1T-titanium(IV) selenide, under uniaxial strain of -1.5% in the [1-100] direction | rev-vdW-DF2 | V/N 21.2 Å³ per atom; vs expt.: unstrained TiSe2 (P-3m1): volume = 21.80 Å³/atom (diffraction)
HfSi5C3Ge3 (P3m1) | GGA-PBEsol | V/N 14.8 Å³ per atom
C31H19N3 (Cc, monoclinic), at a pressure of 4.5 GPa | r2SCAN+D3(BJ) (remark: doubtful: the cell isn't fully relaxed) | V/N 8.2 Å³ per atom; vs expt.: C31H19N3 (Cc) at ambient pressure: volume = 10.31 Å³/atom (102 K, diffraction)
Li3LaAs2 (P-3m1) | r2SCAN-L | V/N 19.1 Å³ per atom
Ti-Mo-W-Ni compound Ti4MoWNi2 (P4/mmm, tetragonal) | SevenNet-l3i5 (machine-learned potential) | V/N 14.7 Å³ per atom
Hg5STe4 (Imm2), +2% biaxial strain in the (010) plane | r²SCAN | V/N 34.3 Å³ per atom
Sr-Ca-Ni-Sn compound SrCaNi8Sn4 (I422, tetragonal), (110) plane strained biaxially by +2.4% | GGA-PBEsol | V/N 16.6 Å³ per atom
Sn9Si2C (P3m1, trigonal), under uniaxial strain of -1.6% in the [1-100] direction | GGA-PBEsol | V/N 28.6 Å³ per atom
Nb2WSi3C6 (P3m1, trigonal) | PET-OMAD-S (machine-learned potential) | V/N 11.9 Å³ per atom
manganese hexafluorozirconate (MnZrF6) (R-3, rhombohedral) | mBEEF | V/N 17.4 Å³ per atom
BaSrAu2S2Br2 (P4mm, tetragonal) | GGA-PBEsol | V/N 26.8 Å³ per atom
Pb4Ga4GeS12 (P-421c), +2.4% biaxial strain in the (001) plane | PET-OMAD-S (machine-learned potential) | V/N 23.7 Å³ per atom; vs expt.: unstrained Pb4Ga4GeS12 (P-421c): volume = 23.43 Å³/atom (293 K, diffraction)